{"compound": "AgCr", "space_group": "C2/m, #12", "method": "r²SCAN", "ΔE_f [eV/atom]": 0.19}
{"compound": "ScMo2N3", "space_group": "P31", "method": "r²SCAN", "ΔE_f [eV/atom]": -1.08}
{"compound": "ZrPdF₈", "space_group": "P2₁, #4", "method": "r2SCAN+rVV10", "ΔE_f [eV/atom]": -2.63}
{"compound": "Al2VSi2O8", "space_group": "P-3", "method": "r2SCAN+U", "ΔE_f [eV/atom]": -3.06}
{"compound": "La₅Sb₄P", "space_group": "P6₃/mmc, #194", "method": "r2SCAN+rVV10", "ΔE_f [eV/atom]": -1.50}
{"compound": "Cr₂Ti₄SiC₅", "space_group": "P6₃/mmc, #194", "method": "r²SCAN", "ΔE_f [eV/atom]": -0.70}
{"compound": "TeO₂", "space_group": "Pnma, #62", "method": "r2SCAN+rVV10", "ΔE_f [eV/atom]": -1.05, "experiment": "TeO2 (P43212): formation enthalpy = -322.7 kJ/mol (298.15 K)"}
{"compound": "Mo₉Si", "space_group": "P2/m, #10", "system": "treated as non-magnetic", "method": "r²SCAN", "ΔE_f [eV/atom]": -0.07}
{"compound": "FeCl₂", "space_group": "P3̄m1, #164", "method": "r2SCAN+U+rVV10", "ΔE_f [eV/atom]": -1.22, "experiment": "FeCl2 (trigonal, R-3m): formation enthalpy = -342 kJ/mol"}
{"compound": "Ag₄CaO₃", "space_group": "Ima2, #46", "method": "r²SCAN", "ΔE_f [eV/atom]": -0.92}
{"compound": "Al₄Co₂Mn₂B", "space_group": "P4/mmm, #123", "method": "r²SCAN", "ΔE_f [eV/atom]": -0.28}
{"compound": "VSn₂O₄", "space_group": "P4₂/mbc, #135", "method": "r2SCAN+U+rVV10", "ΔE_f [eV/atom]": -1.89}
{"compound": "NbFeCo", "space_group": "Imma", "method": "r²SCAN", "ΔE_f [eV/atom]": -0.05}
{"compound": "Be4AlO4N", "space_group": "P3m1", "method": "r²SCAN", "ΔE_f [eV/atom]": -2.63}
{"compound": "PtPdNi₄", "space_group": "Pmm2, #25", "method": "r²SCAN", "ΔE_f [eV/atom]": -0.04}
{"compound": "Sn₂NiCo₃", "space_group": "P3̄, #147", "method": "r²SCAN", "ΔE_f [eV/atom]": -0.03}